r2SCANh gives ordered Sc₀.₅In₀.₅N (space group C2/m, No. 12) a computed band-gap energy of 2.55 eV.
As measured, unstrained NbO4Y (C2/c) has a band gap of 4.1 eV (powder, absorption edge and luminescence excitation). HSE06@PBE gives M-NbO₄Y (+0.75% uniaxial strain along [001]) a computed band-gap energy of 5.59 eV.
r²SCAN predicts that BaCuO₄Sn (space group I4mm, No. 107) has a computed band-gap energy of 0.00 eV.
HSE06@PBE predicts that ordered AlTe₀.₅Se₀.₃₇₅S₀.₁₂₅ (space group P3m1, No. 156) has a computed band-gap energy of 1.58 eV.
In experiments on unstrained BeSe (F-43m), the band gap is 4.2 eV. r2SCANh predicts that B3 BeSe (+4.5% shear strain between [110] and [001]) has a computed band-gap energy of 3.40 eV.
LDA predicts that ordered Sn₀.₅Ge₀.₅Se₀.₂₅S₀.₅Te₀.₂₅ (space group Pm, No. 6) (-1.6% uniaxial strain along [001]) (remark: doubtful: the k-points may have missed a band edge, or a crossing of bands) has a computed band-gap energy of 0.43 eV.
GGA-PBEsol gives GaLuO₃ (space group P6₃/mmc, No. 194) a computed band-gap energy of 1.01 eV.
LDA gives Se₄SnZr (space group P3̄m1, No. 164) (-2.4% biaxial strain in the (0001) plane) a computed band-gap energy of 0.00 eV.
PBE+U predicts that a two-dimensional crystal of NiPS₃ (remark: not the ground state) has a computed band-gap energy of 0.78 eV.
GGA-PBE gives ordered Ga₀.₄Al₀.₆P₀.₄As₀.₆ (space group Imm2, No. 44) a computed band-gap energy of 1.36 eV.
PBE0@PBE gives ordered LiTa₀.₅Nb₀.₅O₃ (space group R3̄, No. 148) (+4.5% biaxial strain in the (0001) plane) a computed band-gap energy of 5.23 eV.
Experiment gives unstrained GaN (zincblende, F-43m) a band gap of 3.3 eV (direct). GW (G0W0@PBE) gives zinc-blende GaN (+1.5% biaxial strain in the (001) plane) a computed band-gap energy of 2.41 eV.
HSE06@PBE predicts that InAl5N6 (space group Cm) (+1.2% biaxial strain in the (100) plane) has a computed band-gap energy of 3.88 eV.
PBE0@PBE predicts that ordered PbHf₀.₅Zr₀.₅O₃ (space group Fm3̄m, No. 225) has a computed band-gap energy of 4.19 eV.
GGA-PBE predicts that Hf2SnSiO8 (space group Imm2) has a computed band-gap energy of 2.38 eV.
When BaZr0.5Ti0.5O3 (alloy, Pm-3m) is measured, the band gap is 3.3 eV (diffuse reflectance). GGA-PBEsol gives ordered BaZr₀.₅Ti₀.₅O₃ (space group Pmm2, No. 25) a computed band-gap energy of 2.31 eV.